SrZn₂Al₂ (space group P4/mmm, No. 123) by DFT-LDA → volume 19.2 Å3/atom
Al2PSb (space group P3m1), +2% biaxial strain in the (0001) plane by SCAN0 → volume 25.1 Å3/atom
La₂Co₂GeSi (space group P4mm, No. 99) by hybrid DFT (HSE06) (remark: doubtful: it relaxed to a cell whose proportions differ from the given one's by over 8%) → volume 21.6 Å3/atom
W₂Se₃Te (space group P6̄m2, No. 187) by r2SCAN+D3(BJ) → volume 21.7 Å3/atom
WAl (space group Fd-3m) by SevenNet-0 (machine-learned potential) → volume 15.8 Å3/atom
Al₂BAs₃ (space group P3m1, No. 156), uniaxial [0001] strain of +0.5% by MS2 → volume 19.9 Å3/atom
Ca₂Mn₄N₂AsP (space group Amm2, No. 38) by PET-OMat-S (machine-learned potential) (remark: not the ground state) → volume 13.4 Å3/atom
Ti₃CuRh₂ (space group P4/mmm, No. 123) by DFT (PBEsol) → volume 14.3 Å3/atom
Ge₅Sn₃ (space group R3m, No. 160) by DFT (PBEsol) → volume 27.2 Å3/atom
Li2InAlTe4 (space group I-4) by PET-MAD-S 1.6+D3(BJ) (machine-learned potential) → volume 30.8 Å3/atom
SrNiRuGe₂ (space group I4̄m2, No. 119), under biaxial strain of +1.5% in the (001) plane by rMS-RPBEl → volume 18.9 Å3/atom
MgCu2Zn (space group P4/mmm) by TM → volume 13.3 Å3/atom
Pd2Ni2GeSi (space group P4mm) by DFT (r2SCAN) → volume 13.0 Å3/atom
B20 CoSi (space group P2₁3, No. 198) by PET-OMat-S (machine-learned potential) → volume 10.9 Å3/atom
Rb₆OTe₂ (space group Fm3̄m, No. 225) by DFT (PBEsol) → volume 36.5 Å3/atom
VW (space group Pm3̄m, No. 221) by hybrid DFT (HSE06) → volume 14.3 Å3/atom
InAl4P5 (space group R3m), at 4.5 GPa by GFN1-xTB (tight binding) → volume 21.2 Å3/atom
TiAg₅ (space group P4/mmm, No. 123) by DFT (PBEsol) → volume 16.6 Å3/atom
YTi₂Ga₄ (space group I4/mmm, No. 139) by AM05 → volume 17.1 Å3/atom; vs expt.: volume = 17.65 Å³/atom (diffraction)
HfCo₂In (space group Fm3̄m, No. 225) by DFT (r2SCAN) → volume 15.0 Å3/atom
CaSn₂S₃ (space group I4/mmm, No. 139), uniaxial [100] strain of +1.5% by DFT-LDA → volume 22.8 Å3/atom
TiTaW₄ (space group Cmmm, No. 65) by MS-B86bl → volume 16.1 Å3/atom
AlCu (space group Cmcm, No. 63) by TPSS → volume 13.5 Å3/atom; vs expt.: AlCu (C2/m): volume = 14.03 Å³/atom (diffraction)
Cd₄Bi (space group P3̄m1, No. 164) by hybrid DFT (HSE06) → volume 24.9 Å3/atom